Simulation summary

We ran vdW-DF-cx on Cs<sub>3</sub>Cu<sub>8</sub>Se<sub>6</sub> (C2/m) (ε<sub>biax</sub> = -0.5% in the (001) plane) (remark: doubtful) and found that its density of states within about 0.4 eV of the Fermi level is 0.237 states/eV per atom.

When HfTiNbN<sub>3</sub> (I4mm) (ε<sub>biax</sub> = +1.5% in the (110) plane) is calculated with PBEsol, the strain normal to the (110) plane is -0.585 %.

When ThTc<sub>2</sub>Si<sub>2</sub> (I4/mmm) (ε<sub>biax</sub> = -1.6% in the (001) plane) is calculated with r²SCAN, the lowest optical phonon at the zone centre (negative if imaginary) is 84.30 cm⁻¹.

We ran PBEsol on Ta<sub>3</sub>VO<sub>10</sub> (Pm) and found that its hole mass (harmonic mean over directions) is 3.329 m_e.

When ordered Si<sub>0.5</sub>Ge<sub>0.5</sub> (R-3m) (ε<sub>biax</sub> = +2% in the (0001) plane) is calculated with PBE, the lowest optical phonon at the zone centre (negative if imaginary) is 84.74 cm⁻¹.

We ran PBE on RuNi<sub>2</sub>Ge<sub>6</sub> (P-3m1) and found that its formation energy is -0.14 eV/atom.

When cubic aluminum monophosphide ((001) in-plane biaxial strain of +2.25%, no out-of-plane cell relaxation) is calculated with PBE, the energy relative to the unstrained cell is 11.73 meV/atom and the mean in-plane stress, positive in tension is 3.823 GPa.

We ran PBEsol on GaAlB<sub>3</sub>N<sub>5</sub> (R3m) ((11-20) in-plane biaxial strain of +1.5%, no out-of-plane cell relaxation) and found that its calculated band gap is 2.23 eV.

We ran GW (G0W0 from PBE) on ordered Sn<sub>0.5</sub>Ge<sub>0.5</sub>Se<sub>0.25</sub>Te<sub>0.75</sub> (Pm) (-1.5% strain applied along the [100] axis) and found that its calculated smallest direct gap is 0.549 eV.

When cubic Laves phase TiCo<sub>2</sub> (uniaxial ε_[001] = +3%, ε<sub>⊥</sub> = 0) is calculated with PBE, the density of states at the Fermi level is 1.586 states/eV per atom, the energy relative to the unstrained cell is 11.01 meV/atom and the uniaxial stress, positive in tension is 9.014 GPa.

When L10 FeNi (-3% strain applied along the [110] axis) is calculated with PBE, the volume is 11.3 Å³/atom. Measurements on unstrained FeNi (P4/mmm) find a volume of 11.49 Å³/atom (diffraction).

When ordered GaP<sub>0.5</sub>Sb<sub>0.5</sub> (Cm) is calculated with PBE, the density of states within about 0.2 eV of the Fermi level is 0.343 states/eV per atom.

We ran PET-OMat-S+D3(BJ) (machine-learned potential) on ordered RbO<sub>3</sub>I<sub>0.5</sub>Br<sub>0.5</sub> (R3m) (ε<sub>biax</sub> = +1% in the (10-10) plane) and found that its volume is 18.9 Å³/atom.

We ran PBE on Pb<sub>6</sub>SeS<sub>5</sub> (C2/m) ((010) in-plane biaxial strain of +1.5%, no out-of-plane cell relaxation) and found that its mean electron effective mass is 0.16 m_e.

We ran PBEsol on ordered Ge<sub>0.125</sub>Si<sub>0.875</sub>C (Cm) and found that its hole mass (harmonic mean over directions) is 0.718 m_e.

We ran CHGNet 0.3.0 (machine-learned potential) on LaCuZr2O6 (P4/mmm) and found that its lowest optical phonon at the zone centre (negative if imaginary) is -137.8 cm⁻¹.

When V<sub>6</sub>SnSb (Pm-3) is calculated with PBE, the volume is 15.1 Å³/atom.

When Na<sub>2</sub>MgSiO<sub>4</sub> (C222<sub>1</sub>) is calculated with LAK, the mean electron effective mass is 0.45 m_e.

We ran PBE on KNbS3 (R3m) (+1.5% uniaxial strain along [0001], other dimensions held) and found that its energy relative to the unstrained cell is 0.729 meV/atom and its uniaxial stress, positive in tension is 0.897 GPa.

We ran PBE on NiW (P4/mmm) and found that its density of states within about 0.2 eV of the Fermi level is 0.917 states/eV per atom, its mean Fermi velocity is 4.092 10⁵ m/s, its shear modulus (Hill average) is 103.7 GPa, its Young's modulus (Hill average) is 274.8 GPa, its elastic constant C11 is 484.7 GPa and its elastic constant C12 is 123.7 GPa.

When cubic perovskite barium metatitanate (ε<sub>biax</sub> = +1.6% in the (001) plane) is calculated with rigid-ion Morse (force field), the volume is 13.0 Å³/atom. As measured, unstrained BaTiO3 (Pm-3m) has a volume of 12.86 Å³/atom (diffraction).

When α-LiH<sub>2</sub>N (ε<sub>biax</sub> = -4.5% in the (110) plane) is calculated with r²SCAN+D4, the energy relative to the unstrained cell is 7.118 meV/atom and the mean in-plane stress, positive in tension is -3.481 GPa.

When delta-ZrH2 (Fm-3m) is calculated with PBEsol, the density is 5.729 g/cm³, the mean distance to the nearest neighbour is 2.063 Å, the lattice constant a is 4.764 Å and the mean distance from the Zr site to its 8 nearest neighbours is 2.063 Å. Experimentally, ZrH2 (I4/mmm) has a density of 5.6 g/cm³ (298 K).

When RbFePBr (Cc) is calculated with PBEsol (remark: doubtful), the volume is 26.5 Å³/atom.

When MnFePt (Fmm2) is calculated with RPBE (remark: doubtful: it includes the strain energy of another functional's geometry), the formation energy is -0.12 eV/atom.

When ScNbGe<sub>2</sub> (Pmn2<sub>1</sub>) (ε<sub>biax</sub> = -0.75% in the (100) plane) is calculated with PBE, the lattice constant a is 3.826 Å, the lattice constant b is 7.015 Å, the lattice constant c is 5.252 Å, the density is 6.669 g/cm³, the mean distance to the nearest neighbour is 2.634 Å and the shortest distance from Sc to its first shell of neighbours is 2.677 Å.

We ran PBE+D3(BJ) on Sb2GeO5 (Imm2) and found that its calculated band gap is 0.27 eV.

When BaSrHfNbO<sub>6</sub> (P4<sub>2</sub>/mmc) is calculated with PBE, the density of states within about 0.4 eV of the Fermi level is 0.235 states/eV per atom and the energy relative to the F-43m order is -1.951 meV/atom.

When ordered Ga<sub>0.5</sub>Al<sub>0.5</sub>As<sub>0.5</sub>Sb<sub>0.5</sub> (P3m1) is calculated with AM05, the elastic constant C33 is 127.2 GPa and the elastic constant C44 is 28.45 GPa.

When rock-salt SiC (Fm-3m) is calculated with PBE, the density of states within about 0.2 eV of the Fermi level is 0.159 states/eV per atom, the mean Fermi velocity is 5.020 10⁵ m/s and the energy relative to the P3m1 structure is 741.3 meV/atom.

We ran B3LYP on alpha-CsPbI3 (Pm-3m) and found that its calculated smallest direct gap is 2.368 eV.

When nickel is calculated with PET-OMat-S (machine-learned potential), the longitudinal speed of sound in a polycrystal is 6.042 km/s, the transverse speed of sound in a polycrystal is 3.205 km/s and the elastic Debye temperature is 482.9 K. Measurements on it find a longitudinal speed of sound of 5.6 km/s (isotropic), a transverse speed of sound of 3 km/s (approximate) and a Debye temperature of 375 K (fcc, mean value).